| crystal | space group | theory | ΔHf [eV/atom] | measured |
|---|---|---|---|---|
| S3Sb3Se | P-1, No. 2 | r2SCAN+rVV10 | -0.2 | - |
| LaZnC | C2/m | DFT (r2SCAN) | -0.3 | - |
| CaTi2O5 | Pmmn | r2SCAN+rVV10 | -3.4 | - |
| Cu5Ge2 | Cmcm, No. 63 | DFT (r2SCAN) | 0.1 | - |
| AlSr3Zn3 | C2/m, No. 12 | DFT (r2SCAN) | -0.2 | - |
| layered α-AlLiO2 | - | DFT (r2SCAN) | -3.0 | AlLiO2 (P41212): formation enthalpy = -1188 kJ/mol (298.15 K, isoperibol solution calorimetry) |
| Fe7N2Pt | P4/mmm, No. 123 | DFT (r2SCAN) | -0.1 | - |
| A15 Cr3Ge | - | DFT (r2SCAN) | 0.0 | - |
| 8H-Ba2CrO6Ta | - | r2SCAN+U | -3.2 | - |
| Ti3Pd4Zn4 | Immm | DFT (r2SCAN) | -0.5 | - |
| Ni3Se8 | R-3, No. 148 | DFT (r2SCAN) | -0.2 | - |
| BFe | Cmcm, No. 63 | DFT (r2SCAN) | -0.3 | BFe (Pnma): formation enthalpy = -0.369 eV/atom (powder, 298 K) |
| Ti4ZnN2 | Cmcm | DFT (r2SCAN) | -1.3 | - |
| Br6CrSc | P-31c, No. 163 | r2SCAN+U+rVV10 | -1.5 | - |
| ordered AgIn0.5Ga0.5O2 | P-3m1, No. 164 | r2SCANh | -1.3 | - |
| SrGa5 | P6/mmm | DFT (r2SCAN) | -0.3 | - |
| AgPd2 | Immm, No. 71 | DFT (r2SCAN) | 0.0 | - |
| Y2AsS | R-3m | DFT (r2SCAN) | -2.1 | - |
| Cd2GeS4 | I-4, No. 82 | DFT (r2SCAN) | -0.6 | - |
| AgHg2InS4 | Cm, No. 8 | DFT (r2SCAN) | -0.4 | - |
| Cu2Ga2Te3Se | C2 | HSEsol | -0.4 | - |
| Mg6Rh5 | I4/mmm, No. 139 | DFT (r2SCAN) | -0.5 | - |
| Mg2Sc2Zn | I4/mmm, No. 139 | r2SCAN+rVV10 | -0.2 | - |
| Ba2CrNbO6 | R-3m | DFT (r2SCAN) | -3.0 | - |